DFT results

BaPb2O3 (space group C2/c), at 2 GPa by r2SCAN → cell volume per atom 20.8 A^3/atom
CrTiWC₃ (space group #187), 0% unlike-species pairs, P6̄m2 ordering by r2SCAN-L → net magnetic moment μ 0.04 μ_B/atom
Ag₂SrGeS₄ (space group #31), (100) in-plane biaxial strain of +3% by PET-OMat-S+D3(BJ) (machine-learned potential) (remark: doubtful: it relaxed to a cell whose proportions differ from the given one's by over 8%) → cell volume per atom 24.0 A^3/atom
GaRhV₆ (space group #200), (110) in-plane biaxial strain of -2.25% by r2SCAN → cell volume per atom 13.1 A^3/atom
In2GaAlP4 (space group P3m1) by r2SCAN+D3(BJ) → calculated minimum direct band gap 1.238 eV
PbAlZn₄Y₄ (space group #83), (100) in-plane biaxial strain of -1.6% by HSE06 → calculated electronic band gap 0.00 eV
Ag2AuCu5 (space group Cmmm) by r2SCAN → average DOS within approximately ±0.4 eV of the Fermi level 0.262 states/eV per atom
YS₂ (space group #136) by MACE-MPA-0 (machine-learned potential) → cell volume per atom 27.8 A^3/atom
Mo₄Ta₂Ti (space group #12) by PET-OMAD-S (machine-learned potential) → bulk elastic modulus 203 GPa
AgPbBi2Te4 (space group P2/m), at 2 GPa by MS1 (remark: doubtful) → average DOS within approximately ±0.2 eV of the Fermi level 0.431 states/eV per atom
SrSnO3 (space group Imma), at 10 GPa by HSE06 → cell volume per atom 12.5 A^3/atom; vs measured: SrSnO3 (Pnma) at ambient pressure: volume = 13.13 Å³/atom (diffraction)
CaF2-type Al₂Pt, ε_[111] = -1%, uniaxial by BEEF-vdW → cell volume per atom 17.6 A^3/atom; vs measured: unstrained Al2Pt (Fm-3m): volume = 17.20 Å³/atom (diffraction)
NbS₃ (space group #63) by LDA (remark: doubtful: it includes the strain energy of another functional's geometry) → formation enthalpy -1.02 eV per atom
Ga₁₀NiLa₂ (space group #139), (100) in-plane biaxial strain of +1% by PET-OMAD-S (machine-learned potential) → cell volume per atom 18.8 A^3/atom
Co₃Rh (space group #187), ε_[0001] = +0.5%, uniaxial by PBEsol → cell volume per atom 11.4 A^3/atom
Ni₃ZnS₄ (space group #215) by TASK → average DOS within approximately ±0.2 eV of the Fermi level 0.782 states/eV per atom